PdAl4Si (space group I4_1/amd) by SevenNet-0 (machine-learned potential) (remark: without LO-TO splitting) => maximum zone-center phonon frequency (no LO-TO splitting) 313 cm⁻¹
Cs2Rb2NaLi3S4 (space group Fmm2) by MVS => hole effective mass mh* harmonically averaged over directions 1.311 m_0
NaLi2TaO4 (space group C2/m) by WC => computed energy band gap 3.19 eV
In3Al2P2As3 (space group R3m), +1% biaxial strain in the (0001) plane by HSE06 => computed minimum direct band gap 1.206 eV, strain energy 2.269 meV/atom, avg. in-plane stress (+ = tension) 1.429 GPa
MgYScAl (space group F-43m) by LDA => density of states N(E) averaged over approximately EF ± 0.2 eV 0.625 states/eV per atom, avg. Fermi velocity vF 3.110 10⁵ m/s, Hill-averaged shear modulus GH 41.30 GPa, Hill Young's modulus EH 102.6 GPa, elastic modulus C11 90.76 GPa, elastic modulus C12 54.27 GPa
MgHf3N4 (space group Pm-3m) by PET-OMAD-S (machine-learned potential) (remark: without LO-TO splitting) => maximum zone-center phonon frequency (no LO-TO splitting) 536 cm⁻¹
2H-niobium(IV) sulfide (space group P6_3/mmc), [1-100]–[0001] shear strain: +4.5% by rVV10 (remark: without LO-TO splitting) => maximum zone-center phonon frequency (no LO-TO splitting) 386 cm⁻¹; vs observed: unstrained NbS2 (3-layer polytype, R3m): highest zone-centre phonon = 450 cm⁻¹ (Raman spectroscopy)
Cs2LiSb (space group F-43m) by r2SCAN => volume 39.2 Å3/atom
Nb3Ti2Mo4 (space group P-3m1) by HSE06 (remark: doubtful: it includes the strain energy of another functional's geometry) => ΔHf -0.08 eV per atom
In4NSbPAs (space group Cm), +0.75% strain applied along the [010] axis by PET-OMat-S+D3(BJ) (machine-learned potential) => volume 25.3 Å3/atom
Zr6PtSi2 (space group P-62m) by PET-MAD-S 1.6 (machine-learned potential) => Hill-averaged shear modulus GH 47.37 GPa, Hill Young's modulus EH 124.8 GPa, elastic modulus C11 178.5 GPa, elastic modulus C12 61.71 GPa, elastic modulus C13 101.8 GPa, elastic modulus C33 136.7 GPa
VTi2Se6 (space group R-3) by LDA => computed energy band gap 0.00 eV
Mg4RhPd2Au (space group R-3m), +1% strain applied along the [0001] axis by HSE06 => computed energy band gap 0.00 eV
Sn2Ge2SeTe3 (space group R3m) by rVV10 => ΔHf -0.25 eV per atom
SrMgZn2Ge2 (space group P-3m1), -0.8% equibiaxial strain in (0001) by HSE06 => lowest Γ-point phonon frequency excluding acoustic modes (imaginary reported as negative) 51.68 cm⁻¹
InGa3AsSb3 (space group P3m1) by LDA => volume 27.6 Å3/atom
Ag2InGaTe4 (space group I-4) by PBEsol => computed energy band gap 0.19 eV; vs observed: AgGa0.5In0.5Te2 (alloy, I-42d): band gap = 1.16 eV (film, 295 K, optical absorption edge)
InSbO3 (space group R3m), under 1.5 GPa by SG4 => static dielectric constant κ 10.0
CoPtCu10 (space group C2/m), under 1.5 GPa by HSE06 => net spin moment 0.16 μB/atom
ordered Zn0.5Cd0.5At2 (space group I-4), (1,1) superlattice by PBEsol => bulk modulus 10 GPa
Al3GaGeAs2Se (space group Cm) by MACE-MPA-0+D3(BJ) (machine-learned potential) => bulk modulus 75 GPa
Cs3Ag2Cl2Br3 (space group I4/mmm), +2% strain applied along the [110] axis by PBEsol (remark: without LO-TO splitting) => maximum zone-center phonon frequency (no LO-TO splitting) 196 cm⁻¹
Na3TeF (space group Pm-3m), +1.2% strain applied along the [111] axis by PET-OMAD-S (machine-learned potential) => strain energy 0.433 meV/atom, σ (uniaxial, tension positive) 0.567 GPa
Na2HgTe2 (space group I4/mmm) by HSE06 => ΔHf -0.70 eV per atom
RbCdClBr2 (space group P2_1/m) by LDA => volume 29.6 Å3/atom
palladium diselenide (PdSe2) (space group P2_1/c), under 1 GPa by PBEsol (remark: doubtful: the cell's symmetry or starting geometry may have kept it from a lower structure; without LO-TO splitting) => maximum zone-center phonon frequency (no LO-TO splitting) 237 cm⁻¹; vs observed: PdSe2 (orthorhombic puckered pentagonal layered, Pbca) at ambient pressure: highest zone-centre phonon = 271.5 cm⁻¹ (300 K, Raman)
GaAlS2Se (space group Cm), -0.5% equibiaxial strain in (100) by PBEsol (remark: without LO-TO splitting) => maximum zone-center phonon frequency (no LO-TO splitting) 488 cm⁻¹
Rb2NaInCl4 (space group P2/m) by PBEsol => computed energy band gap 2.86 eV
A-type gadolinium sesquioxide, [1-100]–[0001] shear strain: +2.25% by HSE06 (remark: without LO-TO splitting) => maximum zone-center phonon frequency (no LO-TO splitting) 481 cm⁻¹; vs observed: unstrained Gd2O3 (Ia-3): highest zone-centre phonon = 569 cm⁻¹ (powder, Raman)
anti-CdI2-type dititanium monoxide (space group P-3m1), [11-20]–[1-100] shear strain: +4.5% by GFN1-xTB (tight binding) => lowest Γ-point phonon frequency excluding acoustic modes (imaginary reported as negative) 154.7 cm⁻¹
Ga4AlAs2Bi3 (space group Imm2) by PET-OMat-S (machine-learned potential) => Hill-averaged shear modulus GH 24.95 GPa, Hill Young's modulus EH 62.56 GPa, VRH Poisson's ratio 0.254, aggregate compressional wave velocity VP 3.514 km s⁻¹, S-wave velocity of the polycrystalline material 2.019 km s⁻¹, Debye temperature derived from elastic moduli 216.4 K
CrMn2Ni (space group Fm-3m) by AM05 (remark: doubtful) => density of states N(E) averaged over approximately EF ± 0.2 eV 1.110 states/eV per atom, avg. Fermi velocity vF 2.738 10⁵ m/s, degree of spin polarisation around EF -15.62 %, largest atomic spin magnetic moment 3.438 Bohr magnetons